DFT results

At the r²SCAN level, HfHgAl (space group P2/m) shows a computed band-gap energy of 0.00 eV. At the r²SCAN level, hexagonal Zr$_{7}$W$_{2}$Ge$_{2}$C$_{8}$ (space group P6$_{3}$/mmc, hexagonal) shows a cell volume per atom of 13.5 Å³/atom. At the r²SCAN level, the (10-11) surface of Ba2BiNbO6 (space group R-3) shows a γ$_{surf}$ of 0.61 J m-2. At the r2SCAN+U level, Bi2NiO4 (space group P4/ncc) shows a B$_{0}$ of 71 GPa. Measurements on Ni3N (P6322) find a density of 7.91 g/cm³ (X-ray). At the r²SCAN level, orthorhombic nickel nitride (space group Cmmm, orthorhombic) shows a density ρ of 8.04 g/cm³, a formation energy with respect to competing phases of 95 meV/atom, a cohesive energy per atom of 4.60 eV per atom and a DOS at the Fermi level of 0.80 per eV per atom. At the r²SCAN level, orthorhombic Sr$_{4}$LaThW$_{4}$N$_{12}$ (space group Cmmm, orthorhombic) shows a cell volume per atom of 14.7 Å³/atom. According to r²SCAN, orthorhombic CaMgSiS$_{4}$ (space group Pnma, orthorhombic) has a density ρ of 2.32 g/cm³, a formation energy with respect to competing phases of -5 meV/atom and a cohesive energy per atom of 4.45 eV per atom. At the r²SCAN level, TmCo4Sn6 (space group I-42m) shows a B$_{0}$ of 113 GPa. At the r²SCAN level, the (10-1) surface of ScAg3Hg2 (space group P21/m) shows an E$_{vac}$ − E$_{F}$ of 4.26 eV. At the SCAN level, scandium aluminate perovskite (space group Pnma, orthorhombic) shows a net spin moment of 0.00 μB per atom. At the r²SCAN level, triclinic Sn$_{9}$As$_{6}$OS$_{2}$ (space group P1, triclinic) shows a cell volume per atom of 25.9 Å³/atom. According to r2SCAN+rVV10, monoclinic NbKrF$_{7}$ (space group P2$_{1}$/c, monoclinic) has an E$_{ST}$(h⁺) of 1.93 eV and a self-trapped hole (STH) level above E$_{v}$ of 4.05 eV. Experimentally, GeS2 (P21/c) has a formation enthalpy of -125 kJ/mol, or -0.431 eV per atom (at 298 K, by fluorine bomb calorimetry). At the r2SCAN+rVV10 level, 1T-GeS2 (space group P-3m1) shows an E$_{f}$ of -0.29 eV per atom. According to DD-r2SCANH, BeSiP2 (space group Pna21) has a DD-r2SCANH minimum direct gap minus fundamental gap of 0.19 eV. According to HSE, BaGaThN3 (space group C2/c) has a computed band-gap energy of 3.15 eV. At the r2SCAN+rVV10 level, the (0001) surface of CsTi3Bi5 (space group P6/mmm) shows a γ$_{surf}$ of 0.28 J m-2. According to r²SCAN, a (1 1 1)-oriented surface of cubic HfMnNi$_{4}$ (space group F$\bar{4}$3m, cubic) (remark: on the Mn side of (111), next to Hf, Mn and Ni) has a N$_{2}$ dissociation barrier starting from the gas-phase molecule at the r2SCAN level of 0.52 eV, an energy barrier for N$_{2}$ dissociation from the molecularly adsorbed state (r²SCAN) of 1.57 eV, an E$_{TS}$ for N$_{2}$ dissociation in r2SCAN of 0.52 eV and an energy of dissociatively adsorbed N$_{2}$ with adjacent fragments, using the r²SCAN functional of -2.07 eV. At the r²SCAN level, monoclinic Th$_{2}$Rh$_{2}$Pt$_{4}$Ga (space group C2/m, monoclinic) shows an E$_{f}$ of -1.03 eV per atom. At the r²SCAN level, a (0 1 0)-oriented surface of monoclinic Cu$_{16}$Mg$_{7}$PdSi$_{8}$Se$_{24}$S$_{8}$ (space group Cm, monoclinic) shows a γ$_{surf}$ of 0.58 J m-2. At the r2SCAN+rVV10 level, a (01$\bar{1}$8)-oriented surface of rhombohedral CsLa$_{3}$Te$_{4}$ (space group R$\bar{3}$m, rhombohedral) shows an E$_{vac}$ − E$_{F}$ of 2.79 eV. At the r2SCAN+rVV10 level, tetragonal MgCdSn$_{2}$P$_{4}$ (space group I$\bar{4}$, tetragonal) shows an E$_{b}$ (hydrogenic donor) of 12.7 meV, a donor Bohr radius of 48.2 Å and an effective static dielectric constant seen by a point charge of 11.7. At the r2SCAN+rVV10 level, trigonal CsTi$_{3}$Pb$_{2}$Bi$_{3}$ (space group P$\bar{3}$m1, trigonal) shows a rigidity modulus of 17 GPa and an elastic modulus of 42 GPa. At the a search for surface states (r2SCAN+rVV10) level, Ag2BeSiSe2S2 (space group P1) (remark: may differ on a face or cut of like energy; a learned potential puts a cut that couldn't be used 0.12 J/m² lower) shows a computed surface electronic gap from a semilocal exchange-correlation functional of 2.18 eV. At the r²SCAN level, a (10$\bar{1}$4)-oriented surface of rhombohedral Ge$_{2}$(CN$_{2}$)$_{3}$ (space group R$\bar{3}$c, rhombohedral) shows a γ$_{surf}$ of 0.16 J m-2. At the r²SCAN level, Ba2LuScH2O4 (space group C2) shows an E$_{f}$ of -2.70 eV per atom. At the r2SCAN+rVV10 level, the (0001) surface of Bi3GaAl2Mo2Se13 (space group P312) shows a γ$_{surf}$ of 0.12 J m-2. According to r²SCAN, the (211) surface of Na3LaMo4O12 (space group Im-3) has a γ$_{surf}$ of 1.37 J m-2. At the r²SCAN level, tetragonal AgCu$_{2}$TaS$_{4}$ (space group P$\bar{4}$2m, tetragonal) shows a cell volume per atom of 22.9 Å³/atom. According to HSE06 with spin-orbit coupling where it matters, averaged at 300 K, over all directions, tetragonal Mg$_{2}$SbI (space group I$\bar{4}$2d, tetragonal) has an average effective mass of holes with the HSE06 hybrid functional of 2.71 mₑ. According to r2SCAN+rVV10, Hf2CS2 (space group P-3m1) has a rigidity modulus of 32 GPa and an elastic modulus of 82 GPa. According to r2SCAN+rVV10, orthorhombic lead iodide (space group Pnnm, orthorhombic) has a net spin moment of 0.00 μB per atom. According to r²SCAN, a (11$\bar{2}$0)-oriented surface of rhombohedral Li$_{6}$Ga$_{5}$N$_{7}$ (space group R3m, rhombohedral) has a γ$_{surf}$ of 1.31 J m-2.